formula, space group, experiment, method, cell volume per atom [Å³/atom]
rhombohedral cesium hexafluorobromate(V), R-3, volume = 17.48 Å³/atom (diffraction), r²SCAN, 17.9
orthorhombic LuReW, Imma, -, r²SCAN, 18.5
trigonal CrLiS2, P-3m1, volume = 15.57 Å³/atom (diffraction), r²SCAN, 15.7
monoclinic Cs2SSeTe, P2_1, -, r²SCAN+rVV10, 37.1
zirconium sulfocarbide MAX phase, P6_3/mmc, volume = 15.12 Å³/atom (diffraction), r²SCAN, 15.5
hexagonal Li4Si3Zn5, P-6m2, -, r²SCAN+rVV10, 14.3
CaRhP, Pnma, -, r²SCAN, 17.5
Tl4V2O7·2H2O, P-1, -, r²SCAN+rVV10, 15.4
CaCdSn2O6, R3, -, HSE06, 13.2
trigonal Cl12LiNa2Pr3, P3, -, r²SCAN+rVV10, 23.1
rhombohedral PbPd3S2Tl, R-3m, -, r²SCAN, 20.6
BaTa2S4, P2221, -, r²SCAN+rVV10, 22.0
LaY3, Pm-3m, -, r²SCAN+rVV10, 33.9
CdSb-type zinc monoantimonide, -, volume = 24.41 Å³/atom (diffraction), r²SCAN, 24.4
Zn7Se5Br4, I-4m2, -, r²SCAN+rVV10, 24.7
tetragonal lithamide, -, volume = 8.13 Å³/atom (diffraction), r²SCAN, 7.8
monoclinic Br2ClGaO6, P2_1/m, -, r²SCAN, 18.9
LaMgHg, P-62m, -, r²SCAN, 27.1
orthorhombic KLi5Se3, Amm2, -, r²SCAN+rVV10, 19.1
NaTl4, Immm, -, r²SCAN, 29.4
Au3PbBi2, P-6m2, -, r²SCAN, 26.3
monoclinic dilithium peroxide, C2/c, Li2O2 (P63/mmc): volume = 8.47 Å³/atom (diffraction), r²SCAN, 8.6
LiNi2B2, I41/amd, -, r²SCAN, 9.4
Ca3Zr2Ta2O12, R3, -, HSE06, 13.2